Calculated properties

- LiSrVO4 (space group I-4): PET-MAD, harmonic (on a structure that the potential relaxed and DFT didn't) minimum optical mode frequency at Γ from a machine-learning force field (MLFF, imaginary modes negative) 151 1/cm, highest zone-centre mode wavenumber from an ML force field neglecting LO/TO splitting 836 1/cm, phonon ω_min over cell-doubling q (ML potential, < 0 if imaginary) 77 1/cm, frequency of the most unstable phonon mode with a machine-learned interatomic potential (negative, or 0 if all modes are stable) 0 1/cm, upper limit of the phonon spectrum predicted by an ML potential 909 1/cm, mean phonon frequency ⟨ω⟩ (MLIP) 382 1/cm
- BeB2C2 (space group Cc): a learned potential, harmonic, on a structure that the potential relaxed and DFT didn't minimum optical mode frequency at Γ from a machine-learning force field (MLFF, imaginary modes negative) 357 1/cm, highest zone-centre mode wavenumber from an ML force field neglecting LO/TO splitting 1259 1/cm, phonon ω_min over cell-doubling q (ML potential, < 0 if imaginary) 158 1/cm, frequency of the most unstable phonon mode with a machine-learned interatomic potential (negative, or 0 if all modes are stable) 0 1/cm, upper limit of the phonon spectrum predicted by an ML potential 1363 1/cm, mean phonon frequency ⟨ω⟩ (MLIP) 734 1/cm
- K3Fe4S6 (space group C2/m): PET-OMat, harmonic (on a structure that the potential relaxed and DFT didn't) minimum optical mode frequency at Γ from a machine-learning force field (MLFF, imaginary modes negative) 59 1/cm, highest zone-centre mode wavenumber from an ML force field neglecting LO/TO splitting 358 1/cm, phonon ω_min over cell-doubling q (ML potential, < 0 if imaginary) 41 1/cm, frequency of the most unstable phonon mode with a machine-learned interatomic potential (negative, or 0 if all modes are stable) 0 1/cm, upper limit of the phonon spectrum predicted by an ML potential 374 1/cm, mean phonon frequency ⟨ω⟩ (MLIP) 187 1/cm
- NaSiBO4 (space group Pca21): a learned potential, harmonic, on a structure that the potential relaxed and DFT didn't minimum optical mode frequency at Γ from a machine-learning force field (MLFF, imaginary modes negative) 68 1/cm, highest zone-centre mode wavenumber from an ML force field neglecting LO/TO splitting 1196 1/cm, phonon ω_min over cell-doubling q (ML potential, < 0 if imaginary) 53 1/cm, frequency of the most unstable phonon mode with a machine-learned interatomic potential (negative, or 0 if all modes are stable) 0 1/cm, upper limit of the phonon spectrum predicted by an ML potential 1233 1/cm, mean phonon frequency ⟨ω⟩ (MLIP) 559 1/cm
- CsCuZn2Se3 (space group Ama2), element: Cs: a learned potential, harmonic, on a structure that the potential relaxed and DFT didn't minimum optical mode frequency at Γ from a machine-learning force field (MLFF, imaginary modes negative) 47 1/cm, highest zone-centre mode wavenumber from an ML force field neglecting LO/TO splitting 270 1/cm, phonon ω_min over cell-doubling q (ML potential, < 0 if imaginary) 32 1/cm, frequency of the most unstable phonon mode with a machine-learned interatomic potential (negative, or 0 if all modes are stable) 0 1/cm, upper limit of the phonon spectrum predicted by an ML potential 275 1/cm, mean phonon frequency ⟨ω⟩ (MLIP) 129 1/cm
- Ra2BiO4 (space group I4/mmm): PET-MAD, harmonic (on a structure that the potential relaxed and DFT didn't) minimum optical mode frequency at Γ from a machine-learning force field (MLFF, imaginary modes negative) -44 1/cm, highest zone-centre mode wavenumber from an ML force field neglecting LO/TO splitting 450 1/cm, phonon ω_min over cell-doubling q (ML potential, < 0 if imaginary) -107 1/cm, frequency of the most unstable phonon mode with a machine-learned interatomic potential (negative, or 0 if all modes are stable) -107 1/cm, upper limit of the phonon spectrum predicted by an ML potential 529 1/cm
- claudetite II (As2O3), element: O: PET-MAD, harmonic (on a structure that the potential relaxed and DFT didn't) minimum optical mode frequency at Γ from a machine-learning force field (MLFF, imaginary modes negative) 20 1/cm, highest zone-centre mode wavenumber from an ML force field neglecting LO/TO splitting 833 1/cm, phonon ω_min over cell-doubling q (ML potential, < 0 if imaginary) 12 1/cm, upper limit of the phonon spectrum predicted by an ML potential 835 1/cm; vs expt.: highest zone-centre phonon 814 cm⁻¹ (Raman)
- KBaNbO4 (space group C2/m): PET-MAD, harmonic (on a structure that the potential relaxed and DFT didn't) minimum optical mode frequency at Γ from a machine-learning force field (MLFF, imaginary modes negative) 29 1/cm, highest zone-centre mode wavenumber from an ML force field neglecting LO/TO splitting 801 1/cm, phonon ω_min over cell-doubling q (ML potential, < 0 if imaginary) -34 1/cm, frequency of the most unstable phonon mode with a machine-learned interatomic potential (negative, or 0 if all modes are stable) -34 1/cm, upper limit of the phonon spectrum predicted by an ML potential 806 1/cm
- CH9P2O2N (space group P1): PET-MAD, harmonic (on a structure that the potential relaxed and DFT didn't) minimum optical mode frequency at Γ from a machine-learning force field (MLFF, imaginary modes negative) 70 1/cm, highest zone-centre mode wavenumber from an ML force field neglecting LO/TO splitting 3146 1/cm, phonon ω_min over cell-doubling q (ML potential, < 0 if imaginary) 25 1/cm, frequency of the most unstable phonon mode with a machine-learned interatomic potential (negative, or 0 if all modes are stable) 0 1/cm, upper limit of the phonon spectrum predicted by an ML potential 3146 1/cm, mean phonon frequency ⟨ω⟩ (MLIP) 1113 1/cm
- BaSr2S3 (space group P6_3/mmc): PET-MAD, harmonic, on a structure that the potential relaxed and DFT didn't minimum optical mode frequency at Γ from a machine-learning force field (MLFF, imaginary modes negative) 45 1/cm, highest zone-centre mode wavenumber from an ML force field neglecting LO/TO splitting 281 1/cm, phonon ω_min over cell-doubling q (ML potential, < 0 if imaginary) 23 1/cm, frequency of the most unstable phonon mode with a machine-learned interatomic potential (negative, or 0 if all modes are stable) 0 1/cm, upper limit of the phonon spectrum predicted by an ML potential 284 1/cm, mean phonon frequency ⟨ω⟩ (MLIP) 151 1/cm
- Na3GaGeO5 (space group Pna2_1): a learned potential, harmonic, on a structure that the potential relaxed and DFT didn't minimum optical mode frequency at Γ from a machine-learning force field (MLFF, imaginary modes negative) 50 1/cm, highest zone-centre mode wavenumber from an ML force field neglecting LO/TO splitting 849 1/cm, phonon ω_min over cell-doubling q (ML potential, < 0 if imaginary) 29 1/cm, frequency of the most unstable phonon mode with a machine-learned interatomic potential (negative, or 0 if all modes are stable) 0 1/cm, upper limit of the phonon spectrum predicted by an ML potential 875 1/cm, mean phonon frequency ⟨ω⟩ (MLIP) 348 1/cm
- NaNbO2 (space group P-6m2): PET-MAD, harmonic (on a structure that the potential relaxed and DFT didn't) minimum optical mode frequency at Γ from a machine-learning force field (MLFF, imaginary modes negative) 180 1/cm, highest zone-centre mode wavenumber from an ML force field neglecting LO/TO splitting 607 1/cm, phonon ω_min over cell-doubling q (ML potential, < 0 if imaginary) 69 1/cm, frequency of the most unstable phonon mode with a machine-learned interatomic potential (negative, or 0 if all modes are stable) 0 1/cm, upper limit of the phonon spectrum predicted by an ML potential 649 1/cm, mean phonon frequency ⟨ω⟩ (MLIP) 344 1/cm
- NiPt3O6 (space group Cmmm), element: Ni: PET-OMat, harmonic (on a structure that the potential relaxed and DFT didn't) minimum optical mode frequency at Γ from a machine-learning force field (MLFF, imaginary modes negative) 121 1/cm, highest zone-centre mode wavenumber from an ML force field neglecting LO/TO splitting 716 1/cm, phonon ω_min over cell-doubling q (ML potential, < 0 if imaginary) -36 1/cm, frequency of the most unstable phonon mode with a machine-learned interatomic potential (negative, or 0 if all modes are stable) -36 1/cm, upper limit of the phonon spectrum predicted by an ML potential 754 1/cm
- BaAu(CN)3 (space group P4/nmm): PET-MAD, harmonic (on a structure that the potential relaxed and DFT didn't) minimum optical mode frequency at Γ from a machine-learning force field (MLFF, imaginary modes negative) -76 1/cm, highest zone-centre mode wavenumber from an ML force field neglecting LO/TO splitting 2166 1/cm, phonon ω_min over cell-doubling q (ML potential, < 0 if imaginary) -85 1/cm, frequency of the most unstable phonon mode with a machine-learned interatomic potential (negative, or 0 if all modes are stable) -85 1/cm, upper limit of the phonon spectrum predicted by an ML potential 2166 1/cm
- CeU2O6 (space group P-1): PET-OMat, harmonic, on a structure that the potential relaxed and DFT didn't minimum optical mode frequency at Γ from a machine-learning force field (MLFF, imaginary modes negative) 83 1/cm, highest zone-centre mode wavenumber from an ML force field neglecting LO/TO splitting 483 1/cm, phonon ω_min over cell-doubling q (ML potential, < 0 if imaginary) 50 1/cm, frequency of the most unstable phonon mode with a machine-learned interatomic potential (negative, or 0 if all modes are stable) 0 1/cm, upper limit of the phonon spectrum predicted by an ML potential 496 1/cm, mean phonon frequency ⟨ω⟩ (MLIP) 278 1/cm
- FeVO4 (space group Cc): a learned potential, harmonic, on a structure that the potential relaxed and DFT didn't minimum optical mode frequency at Γ from a machine-learning force field (MLFF, imaginary modes negative) 120 1/cm, highest zone-centre mode wavenumber from an ML force field neglecting LO/TO splitting 846 1/cm, phonon ω_min over cell-doubling q (ML potential, < 0 if imaginary) 91 1/cm, frequency of the most unstable phonon mode with a machine-learned interatomic potential (negative, or 0 if all modes are stable) 0 1/cm, upper limit of the phonon spectrum predicted by an ML potential 868 1/cm, mean phonon frequency ⟨ω⟩ (MLIP) 394 1/cm